{"formula": "Pb6SSe3Te2", "sg": "P3m1", "xc": "PET-OMAD-S (machine-learned potential)", "remark": "without LO-TO splitting", "ω_max(Γ) [cm-1]": 194}
{"formula": "YTaNi2Sn2", "sg": "R3m, #160", "xc": "MACE-MPA-0 (machine-learned potential)", "remark": "without LO-TO splitting", "ω_max(Γ) [cm-1]": 236}
{"formula": "MgBi2Te4", "sg": "R-3m, #166", "xc": "HSE06+D3(BJ)", "calculated minimum direct band gap [eV]": 1.168}
{"formula": "CrCo", "sg": "P-6m2", "xc": "RPA@r2SCAN", "E_form [eV/atom]": 0.19}
{"formula": "rocksalt LaS", "xc": "PBEsol", "elastic stiffness c44 [GPa]": 23.12, "Poisson's ratio (Hill)": 0.293, "aggregate compressional wave velocity VP [km s⁻¹]": 5.052, "transverse wave speed cT in a polycrystalline solid [km s⁻¹]": 2.731, "ΘD (elastic) [K]": 312.8, "measured": "Debye temperature = 276 K (calorimetric, low-temperature specific heat)"}
{"formula": "In2ScPd3", "sg": "P4/mmm, #123", "xc": "r2SCAN", "elastic stiffness c33 [GPa]": 167.0, "elastic stiffness c44 [GPa]": 53.32, "Poisson's ratio (Hill)": 0.354, "aggregate compressional wave velocity VP [km s⁻¹]": 4.440, "transverse wave speed cT in a polycrystalline solid [km s⁻¹]": 2.113, "ΘD (elastic) [K]": 271.7}
{"formula": "Pt2Al3", "sg": "P-3m1, #164", "case": "-2% uniaxial strain along [11-20]", "xc": "EV93", "near-Fermi-level density of states (DOS, window half-width ≈ 0.2 eV) [states/eV per atom]": 0.173}
{"formula": "CaY2Au2AgIn3", "sg": "Ima2, #46", "xc": "BEEF-vdW", "remark": "doubtful: it includes the strain energy of another functional's geometry", "E_form [eV/atom]": -0.58}
{"formula": "K4Cu2AsSb", "sg": "Amm2, #38", "xc": "HSE06", "CBM effective mass [m₀]": 0.29}
{"formula": "VSe2", "sg": "P63mc", "case": "on the lattice of TaSe2", "xc": "r2SCAN+D3(BJ)", "near-Fermi-level density of states (DOS, window half-width ≈ 0.4 eV) [states/eV per atom]": 0.255, "spin polarization near EF [%]": 52.50, "maximum site-projected spin moment [μB]": 1.162}
{"formula": "γ-Si3N4", "sg": "Fd-3m", "case": "-1.5% biaxial strain in the (111) plane", "xc": "MACE-MPA-0 (machine-learned potential)", "volume [Å^3/atom]": 8.3, "measured": "unstrained Si3N4 (P63/m): volume = 10.39 Å³/atom (200 K, diffraction)"}
{"formula": "Pd7PbAs2", "sg": "I4/mmm, #139", "xc": "r2SCAN", "unit-cell parameter a [Å]": 4.075, "cell parameter along the c axis [Å]": 20.29, "D_calc [g/cc]": 10.86, "mean distance to the closest neighbouring atom [Å]": 2.580}
{"formula": "RuRhCo", "sg": "Pmm2, #25", "xc": "r2SCAN", "calculated band gap [eV]": 0.00}
{"formula": "Sc2In2N3F3", "sg": "C2, #5", "xc": "r2SCAN", "calculated minimum direct band gap [eV]": 2.384}
{"formula": "MgPbSn2Te4", "sg": "Imma, #74", "case": "Imma order with 46% unlike pairs", "xc": "PBE0", "remark": "doubtful: it includes the strain energy of another functional's geometry", "energy relative to the P2/m ordering [meV/atom]": -0.032}
{"formula": "Ru3Ni3Ge2Si2", "sg": "Cm, #8", "xc": "PBEsol", "E_form [eV/atom]": -0.30}